Computed values

Formula; Space group; System; measured; Theory; Remark; Cell volume per atom [Å3/atom]
MnFe2Ni9; P4/mmm; -0.8% biaxial strain in the (001) plane; -; MEAM (force field); -; 11.2
Ga3AlAs2Sb2; R3m; +2.25% biaxial strain in the (0001) plane; -; PBE; -; 27.9
K2MnPI; Ima2; -; -; MACE-MPA-0 (machine-learned potential); not the ground state; 33.2
Hf2Ta2TiSe10; P3m1; +1.5% biaxial strain in the (0001) plane; -; PBE+D3(BJ); -; 22.6
YSc5N6; Pmmm; +0.8% biaxial strain in the (001) plane; -; PBEsol; -; 11.9
AgBiO2; P63/mmc; -; -; LDA; -; 17.9
RuV3O8; Cmmm; uniaxially strained by -1% along [001]; -; PET-OMat-S (machine-learned potential); doubtful: it relaxed to a cell whose proportions differ from the given one's by over 8%; 10.4
W4Se5Te3; P3m1; -2.25% uniaxial strain along [1-100]; -; PET-OMat-S+D3(BJ) (machine-learned potential); -; 21.3
ordered Ta0.5Nb0.5N; P-6m2; uniaxially strained by +1.2% along [1-100]; -; WC; -; 10.8
LiCuMnO3; C2/m; -; -; PBE+U; -; 9.7
antiperovskite Ca3PbO; Pm-3m; under an applied pressure of 1 GPa; Ca3PbO (Pm-3m) at ambient pressure: volume = 22.77 Å³/atom (diffraction); PET-OMAD-S (machine-learned potential); -; 21.7
SiO2; P6222; -1.5% biaxial strain in the (0001) plane; unstrained SiO2 (P6222): volume = 13.23 Å³/atom (diffraction); MACE-MPA-0+D3(BJ) (machine-learned potential); -; 13.6
Sr2HfPbO6; I4/m; -; -; AM05; -; 14.2
ordered AgTa0.5Nb0.5O3; R3; +1.5% equibiaxial strain in (0001); -; PET-MAD-S 1.6 (machine-learned potential); -; 12.3
CuAsF4; Cmmm; -; -; CHGNet 0.3.0 (machine-learned potential); -; 14.0
Ga2InN3; C2/m; -; -; SevenNet-0 (machine-learned potential); -; 11.2
ordered Ta0.5Nb0.5VN2; Pm; uniaxially strained by +1.5% along [100]; -; PET-OMat-S (machine-learned potential); -; 10.0
AlZr2NbO8; I-4; uniaxially strained by -2% along [001]; -; CHGNet 0.3.0 (machine-learned potential); -; 11.0
La2CdSe4; I-42d; -; -; PET-MAD-S 1.6 (machine-learned potential); -; 26.6
tetragonal perovskite BaTiO3; -; +1% equibiaxial strain in (100); unstrained BaTiO3 (P4mm): volume = 12.81 Å³/atom (298 K, diffraction); WC; -; 12.9
MgPtO2; R-3m; -; -; SevenNet-0 (machine-learned potential); -; 11.7
InBNP; P3m1; under an applied pressure of 8 GPa; -; PBEsol; -; 13.0
hexagonal Ni2Si; -; -; volume = 10.51 Å³/atom (diffraction); SevenNet-0 (machine-learned potential); -; 10.9
Co6ZrPtGe5; P-6m2; -; -; PBEsol; -; 13.0
antiperovskite ZnCNi3; -; -; -; PBE; -; 10.7
Co2NiCu2; R3m; -1% equibiaxial strain in (0001); -; EAM (force field); -; 11.2
Pb3Zr2TiO9; Pm; +1.6% equibiaxial strain in (010); -; PBE; -; 14.8
PbSnCS; R3m; -; -; rev-vdW-DF2; -; 24.3
NaFeN; P63mc; -0.5% equibiaxial strain in (10-10); -; PET-OMat-S+D3(BJ) (machine-learned potential); -; 12.5
LuYAl2O6; Pmma; Pmma atomic arrangement with 33% mixed pairs; -; PBE; -; 10.2
willemite-II Si3N4; -; uniaxially strained by -1.2% along [111]; unstrained Si3N4 (P63/m): volume = 10.40 Å³/atom (295 K, diffraction); GFN1-xTB (tight binding); -; 10.4
HfSnGe2O8; Cm; -; -; PBE; -; 12.5